Calculated properties

Task: estimate the r²SCAN+rVV10 result for a neutral S-on-Ge antisite in AgRhGeS4 (space group Imma) (28-atom cell).
Answer: calculated widest band gap in the vicinity of the Fermi level 0.554 eV and calculated occupied-unoccupied gap 0.554 eV

Q: What does r²SCAN+D3(BJ)-ATM give for a Se-on-N substitution (next to 3 Be and 1 P) in orthorhombic Be<sub>2</sub>PN<sub>3</sub> (space group Cmc2<sub>1</sub>, orthorhombic) (sublattice concentration 1/18)?
A: The calculated widest band gap in the vicinity of the Fermi level is 1.817 eV and the calculated occupied-unoccupied gap is 0.797 eV.

Measurements on undoped PbHfO3 (perovskite, Pbam) find a band gap of 3.4 eV (optical measurement).
Q: What does LAK give for a neutral vacant Pb site in rhombohedral PbHfO<sub>3</sub> (space group R3m, rhombohedral) (35-atom host supercell)?
A: The calculated widest band gap in the vicinity of the Fermi level is 4.140 eV and the calculated occupied-unoccupied gap is 0.000 eV.

Q: What does r²SCAN give for MgZn5S5Te (space group P3m1)?
A: The calculated widest band gap in the vicinity of the Fermi level is 0.816 eV and the calculated occupied-unoccupied gap is 0.816 eV.

Task: estimate the mBEEF result for Bi substituting for W in scheelite-type BaWO4 (space group I41/a) (1 in 4).
Answer: calculated widest band gap in the vicinity of the Fermi level 2.404 eV and calculated occupied-unoccupied gap 0.000 eV

Q: What does CAM-B3LYP give for the neutral Tl self-interstitial in tetragonal Cs<sub>4</sub>TlCl<sub>5</sub> (space group I4, tetragonal) (40-atom host supercell) (remark: doubtful)?
A: The calculated widest band gap in the vicinity of the Fermi level is 3.689 eV.

Task: estimate the HSE06 result for monoclinic Tl<sub>3</sub>SCl (space group C2/m, monoclinic).
Answer: calculated widest band gap in the vicinity of the Fermi level 0.626 eV and calculated occupied-unoccupied gap 0.626 eV

Q: What does r²SCAN give for a neutral vacant Ca site in orthorhombic CaLaCuSe<sub>2</sub>Te (space group Cmcm, orthorhombic) (36-atom host supercell)?
A: The calculated widest band gap in the vicinity of the Fermi level is 1.351 eV and the calculated occupied-unoccupied gap is 0.000 eV.